TM gives BaCo4P8Sr [P4/mmm] (biaxial ε∥ = +1%, (001) plane) a density of states within about 0.4 eV of the Fermi level of 0.565 states/eV per atom. DFT (PBEsol) gives Au6InSb [Pmm2] (remark: doubtful: the k-mesh, or the interpolation on it, may be too coarse) a density of states within about 0.2 eV of the Fermi level of 0.307 states/eV per atom. rev-vdW-DF2 predicts that PtN2 [Pa-3] (+1.5% uniaxial strain along [001], other dimensions held) has a theoretical band gap of 1.62 eV. WC predicts that Mn [P63/mmc] (at 10 GPa, started as P63/mmc) has a volume of 10.1 Å³ per atom. Measurements on Mn (I-43m) at ambient pressure find a volume of 12.21 Å³/atom (298 K, diffraction). SevenNet-0 (machine-learned potential) predicts that HfMo2Se6 [C2/m] (remark: doubtful: it includes the strain energy of another functional's geometry) has an energy of formation of -0.85 eV per atom. DFT (r2SCAN) gives CoMgO6Sn2 [R3] (remark: doubtful) a hole mass (harmonic mean over directions) of 7.870 m_e. DFT-LDA gives C6H15Cl3CuN2O [Pna2_1] (at 0.5 GPa) (remark: doubtful: the run may have ended in a false, metastable or unconverged electronic or spin state) a net moment of 0.00 μB per atom. hybrid DFT (HSE06) gives In2O4Yb [C2/m] (shear strain of +4.5% between the [0001] and [1-100] directions) (remark: 4f levels left out) a theoretical smallest direct gap of 1.937 eV. AM05 gives tetragonal perovskite BaO3Ti a volume of 12.8 Å³ per atom. In the lab, BaO3Ti (P4mm) shows a volume of 12.85 Å³/atom (diffraction). DFT (r2SCAN) gives AgCuGa4Ni6 [I4/mmm] a volume of 12.1 Å³ per atom. DFT (r2SCAN) gives Fe7Pt [I4/mmm] a bulk modulus of 195 GPa. hybrid DFT (HSE06) gives BaSrZn2Sn2 [P-3m1] (-2.4% biaxial strain in the (0001) plane) a density of states within about 0.2 eV of the Fermi level of 0.183 states/eV per atom.